First-principles data

1. AlBAs2 [R3m]: DFT-r2SCAN volume per atom 18.2 Å³/atom
2. W2Mo2NbCrC6 [Cm], -2.4% biaxial strain in the (001) plane: DFT-PBEsol volume per atom 9.8 Å³/atom
3. C12H8AgN5O3 [C2]: r2SCAN+D3(BJ) volume per atom 10.7 Å³/atom; vs expt.: volume 11.46 Å³/atom (293 K, diffraction)
4. Co4Pd4PtCu4 [I4/m]: DFT-PBEsol volume per atom 12.5 Å³/atom
5. InB3P4 [P-4m2]: MACE-MPA-0 (machine-learned potential) volume per atom 14.4 Å³/atom
6. CISb [Pmmn]: PET-OMat-S+D3(BJ) (machine-learned potential) (remark: doubtful: it relaxed to a cell whose proportions differ from the given one's by over 8%) volume per atom 33.2 Å³/atom
7. Mn2AgSnS4 [I-42m]: MACE-MPA-0 (machine-learned potential) volume per atom 23.8 Å³/atom
8. selenium [Cmme], at 4.5 GPa: optB88-vdW volume per atom 22.8 Å³/atom; vs expt.: Se (P21/c) at ambient pressure: volume 30.13 Å³/atom (diffraction)
9. CsTcF6 [R-3m], biaxially strained by -3% in the (0001) plane: PET-OMat-S (machine-learned potential) volume per atom 19.2 Å³/atom
10. Lu2Cr2C3 [C2/m], biaxially strained by +1.6% in the (100) plane: PET-MAD-S 1.6 (machine-learned potential) volume per atom 12.7 Å³/atom
11. Y3AlO6 [R3], at 6 GPa: MACE-MPA-0 (machine-learned potential) volume per atom 12.5 Å³/atom
12. molybdenum diselenide [P-6m2], at 0.5 GPa: r2SCAN+D3(BJ) volume per atom 22.0 Å³/atom
13. SrScIr2Ga2 [P-3m1]: SevenNet-l3i5 (machine-learned potential) volume per atom 20.6 Å³/atom
14. YSc2InC [P4/mmm]: MACE-MPA-0 (machine-learned potential) volume per atom 20.4 Å³/atom
15. ordered Cd0.6Zn0.4S [I-4m2]: DFT-PBEsol volume per atom 22.4 Å³/atom
16. Mg2TaN3 [C2/c], +1.5% strain applied along the [010] axis: DFT-PBEsol volume per atom 12.3 Å³/atom
17. LiIn5S4Se4 [P-42m]: DFT-r2SCAN volume per atom 26.9 Å³/atom
18. chalcopyrite silver indium telluride, biaxially strained by +1% in the (100) plane: DFT-r2SCAN volume per atom 34.3 Å³/atom; vs expt.: unstrained AgInTe2 (I-42d): volume 33.02 Å³/atom (diffraction)
19. In5BP5Sb [Pmm2]: SOGGA volume per atom 23.6 Å³/atom
20. B2 plutonium monoselenide: DFT-HSE06 volume per atom 23.6 Å³/atom; vs expt.: PuSe (Fm-3m): volume 24.05 Å³/atom (diffraction)
21. Cu7Ge [Fm-3m]: PET-OMat-S (machine-learned potential) volume per atom 12.3 Å³/atom
22. Ga3SbAs2 [I-4m2]: DFT-PBEsol volume per atom 24.6 Å³/atom
23. C5H6IN3O2 [P212121]: HSE06+D3(BJ) volume per atom 12.2 Å³/atom; vs expt.: volume 12.28 Å³/atom (173 K, diffraction)
24. Sr4Au3Sb [I4/mmm]: PET-OMAD-S (machine-learned potential) volume per atom 27.8 Å³/atom
25. Co3Pt2 [P-3m1]: DFT-PBEsol volume per atom 12.6 Å³/atom
26. NiAl [P213]: r2SCAN-L volume per atom 12.1 Å³/atom; vs expt.: NiAl (Pm-3m): volume 11.96 Å³/atom (diffraction)
27. Mn2CuIn [F-43m]: DFT-PBEsol volume per atom 14.2 Å³/atom
28. wurtzite ZnO [P63mc]: DFT-PBEsol volume per atom 11.8 Å³/atom; vs expt.: volume 11.90 Å³/atom (298 K, diffraction)
29. Pt6GaSn [Fm-3m], at 3 GPa: OFR2 volume per atom 15.3 Å³/atom
30. CaLaIn4 [F-43m]: DFT-HSE06 volume per atom 27.4 Å³/atom
31. PoBiBr [P3m1]: rev-vdW-DF2 volume per atom 35.8 Å³/atom
32. Ni2CuIn [P4/mmm]: DFT-PBEsol volume per atom 12.8 Å³/atom